Calculations on HfZrPtTe6 [Cm, No. 8] with TASK yield a theoretical E_g^dir of 0.547 eV. Calculations on Ga2Al3PSb4 [R3m, No. 160] with HISS yield a theoretical E_g^dir of 1.011 eV. With B1WC, we obtain for wurtz-stannite Ag2CdSiS4 (-0.8% equibiaxial strain in (010)) a theoretical E_g^dir of 2.144 eV. Experimentally, unstrained Ag2CdSiS4 (Pmn21) has a band gap of 2.56 eV (powder, diffuse reflectance). With PBE0, we obtain for Ag2Cu2TiTe4 [I-42m, No. 121] a theoretical E_g^dir of 2.473 eV, an isotropic shear modulus μ (Hill approximation) of 17.86 GPa, an aggregate Young's modulus Y (VRH) of 46.87 GPa, an elastic modulus C11 of 60.21 GPa, an elastic modulus C12 of 28.91 GPa and an elastic modulus C13 of 32.83 GPa.